Computed values

## MgCd₂S₃ (space group P3m1, #156)
WC results
V/N: 24.0 Å^3/atom

## Mn₄FeRu₃Ni₄Ga₄ (space group P4̄3m, #215), -0.75% uniaxial strain along [111]
DFT-PBEsol results
V/N: 12.2 Å^3/atom

## cubic perovskite SrNbO3 (space group Pm-3m), -0.8% biaxial strain in the (111) plane
DFT-PBEsol results
V/N: 12.9 Å^3/atom
experiment: unstrained SrNbO3 (Pnma): volume = 13.07 Å³/atom (diffraction)

## Nb2ReSe4Te2 (space group P3m1)
rev-vdW-DF2 results
V/N: 23.5 Å^3/atom

## CrRu3 (space group Pm-3m), +2.4% uniaxial strain along [001]
LAK results
V/N: 13.7 Å^3/atom

## LaZnGa₂ (space group Cmcm, #63)
DFT-PBEsol results
V/N: 20.2 Å^3/atom

## Sr₃Zr₂Se₇ (space group I4/mmm, #139)
DFT-r2SCAN results
V/N: 29.2 Å^3/atom

## InBPSb (space group P3m1, #156)
SCAN results
V/N: 21.6 Å^3/atom